DFT results

LaCoIn2Bi [P4/mmm]; vdW-DF; bulk modulus B 50 GPa
Pt2Al [I4/mmm]; PBEsol; density of states within about 0.4 eV of the Fermi energy 0.349 states/eV per atom; VRH shear modulus G 70.40 GPa; Young's modulus E in the Hill approximation 191.5 GPa; elastic tensor component C11 358.1 GPa; elastic tensor component C12 125.2 GPa; elastic tensor component C13 201.1 GPa
NbSeSH [R3m], 1 + 1 superlattice; mBJ; average electron effective mass 0.78 m_e
Sc4RuCu2Ga [R-3m]; SevenNet-0 (machine-learned potential); VRH shear modulus G 22.95 GPa; Young's modulus E in the Hill approximation 63.97 GPa; elastic tensor component C11 132.7 GPa; elastic tensor component C12 86.55 GPa; elastic tensor component C13 81.08 GPa; elastic tensor component C33 142.1 GPa
AlB2-type zirconium boride; LDA; volume 9.9 Å³/atom [measured: volume = 10.18 Å³/atom (diffraction)]
orthorhombic CoFeIr4Mo2 [Pmmm, #47], superlattice with 1/1 periodicity; MACE-MPA-0 (machine-learned potential); ΔH_f -0.17 eV atom⁻¹
tetragonal Al2MnPd [P4/mmm, #123]; WC; calculated E_gap 0.00 eV
orthorhombic Ga4GeLa2Pd2Si [Pmn2_1, #31], superlattice with 2/2 periodicity; PBEsol; volume 18.8 Å³/atom
rhombohedral C3Mo2Nb2 [R3m, #160], superlattice with 4/4 periodicity; SOGGA; calculated E_gap 0.00 eV
rhombohedral BCGa2Hf4 [R3m, #160], superlattice with 1/1 periodicity; PBEsol; ΔH_f -0.60 eV atom⁻¹
trigonal HfS2Se2V [P-3m1, #164], superlattice with 2/2 periodicity; rVV10+SOC; density of states within about 0.4 eV of the Fermi energy 0.536 states/eV per atom; maximum spin magnetic moment on a single atom 1.250 Bohr magnetons; max. abs. orbital moment on a single atom 0.023 Bohr magnetons
tetragonal GeP [I4mm]; RPA@r2SCAN; ΔH_f 0.09 eV atom⁻¹ [measured: GeP (C2/m): formation enthalpy = -21 kJ/mol, or -0.109 eV/atom (298.15 K)]
tetragonal Ca2Ga7Mg [P-4m2, #115]; PET-OMat-S (machine-learned potential); bulk modulus B 48 GPa
orthorhombic LaSc2Si [Cmcm, #63]; PET-MAD-S 1.6 (machine-learned potential); bulk modulus B 58 GPa
orthorhombic ordered Mo0.25W0.75 [Immm, #71]; r2SCAN+rVV10+SOC; calculated E_gap 0.00 eV
Hf2TaNbCr8 [P-4m2], 1 + 1 superlattice; PBEsol; ΔH_f -0.11 eV atom⁻¹